formula & space group & case & method & remark & computed minimum vertical band gap [eV] & expt. \\
\hline
Sn$_3$CdSe$_4$(110) surface & #123 & 11.8 Å thick film & hybrid DFT (HSE06) & - & 1.029 & - \\
lead sesquioxide(001) surface & #62 & 11.7 Å thick film & HISS & doubtful: the cells may differ in a second way, such as a distortion that only some of them made, so their differences needn't come from the stated change & 2.580 & - \\
AuScCaTe$_3$(110) surface & #11 & 10.9 Å thick film & HISS & - & 1.804 & - \\
BaCaSn & Pnma & (010) surface, 10.5 Å film & HISS & - & 0.779 & - \\
Al$_2$AsBi(110) surface & #122 & 6.4 Å thick film & MS0 & doubtful: the gap is so narrow that the bands may be crossed or inverted & 0.237 & - \\
Ga$_4$Se$_3$S & #12 & two-dimensional crystal, layer count 1 & r²SCAN+rVV10 & - & 2.636 & - \\
ZnHgS$_2$(010) surface & #26 & 20.7 Å thick film & vdW-DF-C09 & - & 1.038 & - \\
Zr$_2$Sc$_2$O$_7$ & #12 & - & rSCAN & - & 4.952 & - \\
Ru$_2$SrO$_6$(11$\bar{2}$0) surface & #162 & 10.5 Å thick film & hybrid DFT (HSE06) & doubtful: the k-points may have missed a band edge, or a crossing of bands & 0.209 & bulk Ru2SrO6 (P-31m): band gap 0.4 eV (single crystal, 10 K, Ru L3 RIXS) \\
LiCdBO3 & P-1 & - & DFT (PBEsol) & - & 2.610 & - \\
Ca$_2$RaSb$_2$(10$\bar{1}$1) surface & #164 & 11.9 Å thick film & HISS+SOC & - & 2.051 & - \\
LiMgBN2 & I-4m2 & - & hybrid DFT (HSE06) & - & 4.692 & - \\
PbKF$_2$Br(110) surface & #63 & 10.8 Å thick film & DFT (r2SCAN) & - & 4.489 & - \\
Bi$_2$RbCsS$_4$(100) surface & #5 & 19.6 Å thick film & hybrid DFT (HSE06) & - & 2.668 & - \\
rubidium hafnium chloride & - & (10$\bar{1}$1) thin film, ~12 Å slab cut parallel to {111} of the cubic parent structure, with Cs occupying the outermost Rb sites & DFT (PBEsol) & - & 4.163 & - \\
Ca2CdSb2 & Cmc21 & (010) surface, 8.6 Å film & hybrid DFT (HSE06) & - & 0.998 & - \\
GeSi$_2$(110) surface & #141 & d$_{slab}$ = 9.6 Å, hydrogen termination & hybrid DFT (HSE06) & - & 1.915 & - \\
ScSbSeTe2 & C2/m & sheet, 2 layers & HISS+SOC & - & 1.710 & - \\
SnPb$_2$S$_3$(100) surface & #71 & 4.1 Å thick film & DFT (PBEsol) & - & 1.738 & - \\
2H-tungsten ditelluride & - & two-dimensional crystal, thickness of 2 layers & PBE0@PBE & - & 2.160 & - \\
Zr2Sn3S7Se3 & Cm & sheet, 2 layers & DFT-LDA & - & 0.963 & - \\
AuLiS$_2$ & #12 & - & hybrid DFT (HSE06) & - & 1.841 & - \\
AgLuCs$_2$F$_6$ & #225 & - & DFT (r2SCAN) & - & 3.969 & - \\
Al$_2$CaSe$_4$ & #97 & - & HISS & - & 4.324 & - \\